LaIrGe3 [I4mm], under an applied pressure of 4 GPa by DFT (PBE) -> calculated band gap 0.00 eV; vs measured: LaIrGe3 (I4mm) at ambient pressure: band gap = 0 eV (a metal, no gap)
HfNb3Al2C2 [P3m1] by MACE-MPA-0 (machine-learned potential) -> volume 15.3 Å³/atom
Mg4Zn3O7 [R-3m], R-3m configuration, 43% heteroatomic pairs by DFT (PBEsol) -> volume 9.5 Å³/atom
Co2PdMn [P21/m] by MACE-MPA-0 (machine-learned potential) -> energy of formation 0.08 eV/atom
Ba2LaCu2TlO7 [Pmm2], -0.5% uniaxial deformation along [001] by MACE-MPA-0 (machine-learned potential) -> volume 15.4 Å³/atom
Al4PAs3 [Pmm2], +2% biaxial strain parallel to (001) by DFT (PBEsol) (remark: doubtful) -> static permittivity 11.5
Al3PAsSb [Imm2] by DFT (PBEsol) -> hole mass (harmonic mean over directions) 0.241 m_e
CuPt-type InGaAs2 by MACE-MPA-0 (machine-learned potential) -> volume 26.8 Å³/atom
A-type Y2O3 [P-3m1], +4.5% shear strain between [11-20] and [0001] by DFT (PBEsol) (remark: without LO-TO splitting) -> top optical phonon 516 cm-1; vs measured: unstrained Y2O3 (Ia-3): highest zone-centre phonon = 592 cm⁻¹ (powder, Raman)
Ga4NAs3 [P3m1] by PET-MAD-S 1.6 (machine-learned potential) -> volume 19.8 Å³/atom
SnZnO2 [P4mm], under an applied pressure of 4 GPa by r2SCAN+D3(BJ) -> volume 14.0 Å³/atom
NaYBi6 [P4/mmm] by DFT (PBEsol) -> volume 29.0 Å³/atom